Compound  Symmetry  System  Functional  V/N [Å³/atom]  measured
beta-trisilicon tetranitride  -  +1.5% biaxial strain in the (0001) plane  DFT-r2SCAN  10.7  unstrained Si3N4 (P63/m): volume 10.40 Å³/atom (295 K, diffraction)
Hg$_{4}$SSe$_{2}$Te  R3m, #160  -  r2SCAN+SOC  29.7  -
K$_{2}$CdBr$_{2}$Cl$_{2}$  C2/m, #12  -1.5% biaxial strain in the (001) plane  PET-OMAD-S (machine-learned potential)  29.4  -
cubic trihafnium tetranitride  -  -  PET-OMat-S (machine-learned potential)  10.8  volume 10.75 Å³/atom (diffraction)
SrYAl$_{4}$  I$\bar{4}$m2, #119  -  DFT-HSE06  24.8  -
Ti$_{2}$TaW$_{3}$  P3m1, #156  -  MACE-MPA-0 (machine-learned potential)  16.5  -
Cs$_{2}$Rb$_{4}$OTe$_{2}$  C2/m, #12  -  DFT-r2SCAN  39.2  -
Sn$_{4}$PbSeTe$_{4}$  Cm, #8  -  DFT-r2SCAN  32.4  -
Cs$_{2}$CaICl$_{3}$  Immm, #71  -  PET-MAD-S 1.6 (machine-learned potential)  41.1  -
KTlO$_{2}$  R$\bar{3}$m, #166  -  SevenNet-l3i5 (machine-learned potential)  16.5  -
Fe2P-type Pd$_{2}$Ge  -  +3% biaxial strain in the (0001) plane  SevenNet-l3i5 (machine-learned potential)  15.5  -
Sr2CuO3  Immm  -  DFT-r2SCAN  14.5  volume 14.54 Å³/atom (diffraction)